We ran PBEsol on InAl2AsP2 (space group Cm, #8) and found that its volume is 22.7 Å³ per atom.
When Fe3AlB (space group Pm-3m, #221) is calculated with PET-OMat-S (machine-learned potential), the volume is 11.0 Å³ per atom.
We ran rigid-ion Morse (force field) on SiO2 (space group P2_12_12_1, #19) and found that its volume is 13.3 Å³ per atom. In experiments on it, the volume is 15.57 Å³/atom (diffraction).
We ran PBEsol on Nb (space group Im-3m) and found that its volume is 17.4 Å³ per atom. As measured, it has a volume of 17.98 Å³/atom (diffraction).
We ran SevenNet-l3i5 (machine-learned potential) on tetragonal ZrOS (space group P4/nmm, #129) (ε_biax = +2% in the (001) plane) and found that its volume is 14.3 Å³ per atom. Experimentally, unstrained ZrOS (P213) has a volume of 15.40 Å³/atom (diffraction).
When YNi2Si2 (space group I4/mmm, #139) (under uniaxial strain of +1.6% in the [100] direction) is calculated with PET-OMat-S (machine-learned potential), the volume is 15.1 Å³ per atom. As measured, unstrained YNi2Si2 (I4/mmm) has a volume of 14.97 Å³/atom (diffraction).
When SnGe2 (space group C2/m, #12) (ε_biax = +1% in the (001) plane) is calculated with PBE+D3, the volume is 28.2 Å³ per atom.
When Ge3Sn3N8 (space group Pm, #6) is calculated with PBE, the volume is 14.6 Å³ per atom.
When Rb2MoO4 (space group C2/m) (+1% uniaxial strain along [100]) is calculated with PBE, the volume is 21.4 Å³ per atom. In experiments on unstrained Rb2MoO4 (C2/m), the volume is 20.24 Å³/atom (diffraction).
When Ge5C7 (space group Cm, #8) (ε_biax = -2.25% in the (010) plane) is calculated with PBEsol, the volume is 11.8 Å³ per atom.
When VWO5 (space group I4mm, #107) is calculated with PW91, the volume is 16.7 Å³ per atom.
When LiMnAsO4 (space group I-4, #82) is calculated with PET-OMat-S (machine-learned potential), the volume is 14.2 Å³ per atom.
We ran PET-OMat-S (machine-learned potential) on GaTaCGe (space group P3m1) (at 1.5 GPa) and found that its volume is 16.2 Å³ per atom.
When PrRu2Si2 (space group I4/mmm) is calculated with PET-OMat-S (machine-learned potential), the volume is 17.6 Å³ per atom.
When Cs3Rb3O2Br2 (space group Fmmm) is calculated with SevenNet-0+D3(BJ) (machine-learned potential), the volume is 35.7 Å³ per atom.
We ran PBEsol on MgCdZn2Se4 (space group Cm, #8) and found that its volume is 24.8 Å³ per atom.